Calculated properties

Within HSE06 hybrid DFT, Br8PtZn2 [C2/m] is found to have a calculated minimum direct band gap of 2.38 eV, a calculated band gap including spin-orbit coupling of 2.14 eV and a calculated smallest direct gap including spin–orbit coupling (SOC) of 2.28 eV.
Within r2SCAN+rVV10, Br6CuHgTl2 [C2/m] is found to have a calculated minimum direct band gap of 0.83 eV and a calculated band gap including spin-orbit coupling of 0.75 eV.
BaCdK2P2 [Pmc21] was studied in HSE06 hybrid DFT, where its calculated minimum direct band gap equals 1.11 eV and its calculated band gap including spin-orbit coupling equals 1.08 eV.
ZnRuO4 [P2/c] was studied in HSE06 hybrid DFT, where its calculated minimum direct band gap equals 1.24 eV.
Within HSE06 hybrid DFT, C11H13F3O7 [P21] is found to have a calculated minimum direct band gap of 7.01 eV and a calculated band gap including spin-orbit coupling of 6.92 eV.
Ba4LaO12Ru3 [Cm] was studied in HSE06 hybrid DFT, where its calculated minimum direct band gap equals 1.64 eV.
GeLa2MoO8 [I-4] was studied in HSE06 hybrid DFT, where its calculated minimum direct band gap equals 4.07 eV and its calculated band gap including spin-orbit coupling equals 3.92 eV.
F7Sm2Tl [Cmmm] was studied in r2SCAN meta-GGA (remark: 4f levels left out), where its calculated minimum direct band gap equals 5.96 eV.
CaHf3O8Rb2 [R3m] was studied in HSE06 hybrid DFT, where its calculated minimum direct band gap equals 5.49 eV, its calculated band gap including spin-orbit coupling equals 5.44 eV and its calculated smallest direct gap including spin–orbit coupling (SOC) equals 5.44 eV.
NpS5Tl5 [P-1] was studied in HSE06 hybrid DFT, where its calculated minimum direct band gap equals 1.44 eV.
O2Si [Cmcm] was studied in r2SCAN meta-GGA, where its calculated minimum direct band gap equals 6.18 eV. Experiment gives O2Si (P42/mnm) an optical gap of 8.75 eV (single crystal, 290 K, optical absorption threshold).
MgTi3V5O16 [P1] was studied in r2SCAN+U, where its calculated minimum direct band gap equals 0.78 eV.